Calculated properties

crystal & symmetry & case & functional & remark & result & experimental value \\
\hline
tin(II) sulfate & Pnma & isolated sheet, 2 monolayers & rev-vdW-DF2 & - & cleaving energy 0.78 J/m2 & - \\
Al2Ga2Te2SeS & - & sheet & r²SCAN & doubtful: it includes the strain energy of another functional's geometry & enthalpy of mixing from the two-dimensional end members Ga$_{4}$Te$_{2}$SeS and Al$_{4}$Te$_{2}$SeS of the same structure type -16.73 meV/atom & - \\
SnGeSi$_{2}$O$_{8}$ & C2 & - & GGA-PBEsol & doubtful: it includes the strain energy of another functional's geometry & heat of formation -2.09 eV/atom & - \\
GeSb$_{2}$STe$_{3}$ & R3m & - & rev-vdW-DF2 & - & heat of formation -0.16 eV/atom & - \\
Al$_{2}$NP & R$\bar{3}$m & - & GGA-PBE & - & electronic DOS in a window of about ±0.2 eV centered on the Fermi energy 0.204 states/eV per atom; mean Fermi velocity ⟨v$_{F}$⟩ 8.188 10⁵ m/s & - \\
TaWSSe3 & P3m1 & Bi substituting for Ta, 1 in 4 & r2SCAN+D3(BJ)-ATM & - & electronic DOS in a window of about ±0.4 eV centered on the Fermi energy 0.200 states/eV per atom & - \\
discandium trisulfide(010) & C2/m & 5.5 Å thick film & vdW-DF-cx & doubtful: it includes the strain energy of another functional's geometry & specific surface energy 0.83 J/m2 & - \\
cadmium dichloride & R$\bar{3}$m & isolated sheet, 3 monolayers & PBE0@PBE & - & calculated E$_{gap}$ 5.72 eV & bulk CdCl2 (R-3m): band gap = 6.4 eV (single crystal, near-normal-incidence reflectance) \\
lonsdaleite (carbon) & P6$_{3}$/mmc & (10$\bar{1}$1)-oriented surface, H-terminated 8.7 Å slab & PBE+D3 & - & valence band maximum below the vacuum level 3.28 eV & - \\
NaCl-type gadolinium(III) nitride(110) & - & 10.4 Å thick film & GGA-PBEsol & - & net spin moment 3.50 μ_B/atom & - \\
InGaAs$_{2}$ & P3m1 & Al-for-Ga substitution, (0001)-oriented, in-plane biaxial strain of -1.5%, 1 of 9 sites doped & rev-vdW-DF2 & doubtful: it includes the strain energy of another functional's geometry & substitution energy E$_{sub}$ -0.42 eV & - \\
FeNiB$_{2}$ & P2$_{1}$/m & - & PW91 & - & calculated E$_{gap}$ 0.00 eV & - \\
InSc$_{2}$BN$_{4}$(010) & Cm & 8.6 Å thick film & r²SCAN & doubtful: the cells may differ in a second way, such as a distortion that only some of them made, so their differences needn't come from the stated change & EA 3.10 eV & - \\
gallium monophosphide(110) & - & 11.5 Å thick film & GGA-PBEsol & - & mean nearest-neighbour distance 2.338 angstrom; height difference between the highest and lowest nuclei in the film 10.05 angstrom; shortest nearest-neighbor distance 2.321 angstrom & - \\
PtSeTe & P3m1 & neutral Se on the Pt site, cell size N$_{atoms}$ = 27 & GGA-PBE & - & electronic DOS in a window of about ±0.4 eV centered on the Fermi energy 0.333 states/eV per atom & - \\
elemental iron(111) & Fm$\bar{3}$m & 3.9 Å thick film & MEAM (force field) & - & specific surface energy 2.08 J/m2 & Fe (Im-3m): mean surface energy = 2.1 J/m² (generally measured just below the melting point) \\